DFT results

| Crystal | Symmetry | System | experiment | Functional | Result |
|---|---|---|---|---|---|
| ZnGeAs2 | R3m | - | ZnGeAs2 (I-42d): volume = 22.40 Å³/atom (diffraction) | PET-MAD-S 1.6 (machine-learned potential) | atomic volume 22.8 Å³/atom |
| TaHfSe4 | - | free-standing 2D crystal, biaxial in-plane strain ε = -3% | - | PBE | workfunction 4.76 eV |
| In2LiAgPt4 | P4/mmm | - | - | PBEsol | computed energy gap 0.00 eV |
| MoCuBa2Se6 | I4/m | - | - | PET-OMat-S (machine-learned potential) | atomic volume 26.7 Å³/atom |